DFT results

We ran PET-OMAD-S+D3(BJ) (machine-learned potential) on Cd2HgSTe2 (No. 119) and found that its volume is 29.8 Å³ per atom. We ran MACE-MPA-0 (machine-learned potential) on high-temperature hexagonal BaAl2O4 and found that its volume is 15.5 Å³ per atom. Measurements on it find a volume of 14.82 Å³/atom (diffraction). When MgZnI2 (P63/mmc) is calculated with vdW-DF3-opt2, the volume is 40.3 Å³ per atom. We ran r2SCAN meta-GGA on BeGa2SiN4 (No. 121) and found that its volume is 9.8 Å³ per atom. We ran optB88-vdW on SrIr3B2 (No. 191) and found that its volume is 14.0 Å³ per atom. We ran rev-vdW-DF2 on ordered Ta0.5Nb0.5S1.75Se0.25 (No. 156) and found that its volume is 19.6 Å³ per atom. When ordered LaP0.5Sb0.5 (No. 123) is calculated with r2SCAN meta-GGA, the volume is 31.8 Å³ per atom. We ran PBEsol+D3(BJ) on Cd4SnTe5 (R3m) and found that its volume is 34.9 Å³ per atom. We ran DFT (PBEsol) on TaAu (No. 129) and found that its volume is 17.2 Å³ per atom. We ran SevenNet-l3i5 (machine-learned potential) on B2 TiAl and found that its volume is 16.2 Å³ per atom. We ran r2SCAN meta-GGA on ordered In0.2Ga0.8P0.4As0.6 (No. 160) (at 2 GPa) and found that its volume is 22.2 Å³ per atom. We ran DFT (PBEsol) on SnB2TiO6 (R-3) (+0.8% biaxial strain in the (11-20) plane) and found that its volume is 11.1 Å³ per atom. When LaY3O6 (No. 8) is calculated with HSE06 hybrid DFT, the volume is 14.2 Å³ per atom. When Rh2CuZn3 (No. 65) is calculated with r2SCAN meta-GGA, the volume is 13.1 Å³ per atom. When BaMgPdZn (No. 8) is calculated with HSE06 hybrid DFT, the volume is 27.0 Å³ per atom. When Sr3AlO (No. 221) is calculated with HSEsol, the volume is 27.0 Å³ per atom. We ran PET-OMat-S (machine-learned potential) on MgZrPdGa (No. 216) and found that its volume is 17.9 Å³ per atom. We ran r2SCAN meta-GGA on La3CuSnSe7 (No. 173) (-3% strain applied along the [11-20] axis) and found that its volume is 26.6 Å³ per atom. When AlBN2 (No. 160) (at 1.5 GPa) is calculated with PET-MAD-S 1.6 (machine-learned potential), the volume is 8.1 Å³ per atom. We ran DFT (PBEsol) on perovskite KZnF3 (Pm-3m) and found that its volume is 13.3 Å³ per atom. Experiment gives it a volume of 13.29 Å³/atom (diffraction). When CaO2 (No. 33) is calculated with DFT (PBEsol), the volume is 12.2 Å³ per atom. We ran DFT (PBEsol) on Ga4AlPSb4 (R3m) and found that its volume is 26.9 Å³ per atom. When AlB2As3 (I-4m2) is calculated with DFT (PBEsol), the volume is 16.5 Å³ per atom. When CO2 (No. 136) is calculated with r2SCAN+D3(BJ) (remark: doubtful: two programs disagree under rVV10), the volume is 14.0 Å³ per atom. Experimentally, CO2 (Pa-3) has a volume of 14.82 Å³/atom (150 K, diffraction).